First-principles data

Hf3Cu2Ga (space group Fd-3m)
functional: DFT-r2SCAN
V/N: 17 Å³ per atom

vanadium oxide V2O5 (space group P21/m, monoclinic)
functional: r²SCAN+U+rVV10
V/N: 12 Å³ per atom
observed: V2O5 (Pmmn): volume = 12.91 Å³/atom (diffraction)

potassium silver selenide K4Ag2Se (space group I-42d, tetragonal)
functional: r²SCAN+rVV10
V/N: 35 Å³ per atom

RbLi3Sc2Sb2Te2 (space group R3m, rhombohedral)
functional: r²SCAN+rVV10
V/N: 25 Å³ per atom

Sb2Te3 (space group Pnma, orthorhombic)
functional: HSE06+D3
V/N: 31 Å³ per atom
observed: Sb2Te3 (R-3m): volume = 31.24 Å³/atom (diffraction)

Ni2Pt3 (space group R-3m)
functional: DFT-r2SCAN
V/N: 14 Å³ per atom

Ga5Al3GeO14 (space group C2/m, monoclinic)
functional: DFT-r2SCAN
V/N: 10 Å³ per atom

YPt4Au4 intermetallic (space group I4/mmm, tetragonal)
functional: DFT-r2SCAN
V/N: 17 Å³ per atom

YIn7O12 (space group R3)
functional: DFT-r2SCAN
V/N: 13 Å³ per atom

hafnium beryllium lead telluride Hf2Be2PbTe2 (space group Cmmm, orthorhombic)
functional: r²SCAN+rVV10
V/N: 20 Å³ per atom

TiF4 (space group P1)
functional: r²SCAN+U+rVV10
V/N: 14 Å³ per atom

strontium manganese oxide Sr16Mn8O29 (space group P1, triclinic)
functional: r²SCAN+U
V/N: 14 Å³ per atom

CaNd4Sb4Te (space group I4/mmm)
functional: DFT-r2SCAN
V/N: 33 Å³ per atom

tantalum vanadium nitride Ta2VN5 (space group Cmcm, orthorhombic)
functional: DFT-r2SCAN
V/N: 12 Å³ per atom

K8FeSb7S16 (space group C2, monoclinic)
functional: r²SCAN+rVV10
V/N: 28 Å³ per atom

InGa2AsSe3 (space group Pmm2, orthorhombic)
functional: r²SCAN+rVV10
V/N: 26 Å³ per atom

lanthanum cerium oxide La2Ce2O7 (space group Fd-3m, cubic)
functional: r²SCAN+rVV10
V/N: 16 Å³ per atom

NbOCl2 (space group C2, monoclinic)
functional: r²SCAN+D4
V/N: 21 Å³ per atom

PbNd3Sb4Se4S8 (space group P1)
functional: r²SCAN+rVV10
V/N: 25 Å³ per atom

TiMoN2 (space group Pmmn)
functional: DFT-r2SCAN
V/N: 10 Å³ per atom

sodium strontium nickel chloride NaSr2NiCl3 (space group P4/mmm, tetragonal)
functional: r²SCAN+rVV10
V/N: 28 Å³ per atom

AgC4N3 (space group Ima2, orthorhombic)
functional: r²SCAN+D4
V/N: 15 Å³ per atom

Li12Ag12Cu10Se3I32 (space group P2, monoclinic)
functional: r²SCAN+rVV10
V/N: 32 Å³ per atom

scandium rhenium silicide Sc2ReSi2 (space group C2/m, monoclinic)
functional: DFT-r2SCAN
V/N: 18 Å³ per atom

titanium silicide Ti3Si (space group P63/mmc, hexagonal)
functional: DFT-r2SCAN
V/N: 15 Å³ per atom

yttrium vanadium oxide Y3VO6 (space group R-3, rhombohedral)
functional: r²SCAN+U
V/N: 14 Å³ per atom

gamma′-Ni4N
functional: DFT-r2SCAN
V/N: 10 Å³ per atom

SnGeO2F4 (space group P21/c)
functional: r²SCAN+rVV10
V/N: 11 Å³ per atom

Ca2Ir intermetallic (space group Fd-3m, cubic)
functional: r²SCAN+rVV10
V/N: 32 Å³ per atom

scandium hafnium carbide Sc6Hf3C8 (space group P-31m, trigonal)
functional: DFT-r2SCAN
V/N: 14 Å³ per atom

Sn3Se4S (space group C2/m, monoclinic), no spin
functional: r²SCAN+rVV10
V/N: 32 Å³ per atom

TbSiSe3 (space group R-3, rhombohedral)
functional: DFT-r2SCAN
V/N: 28 Å³ per atom